r2SCAN gives praseodymium oxysulfide (space group P-3m1, no. 164) a formation energy of -3.33 eV per atom. When it is measured, the formation enthalpy is -1743 kJ/mol (powder, average of compiled experimental values).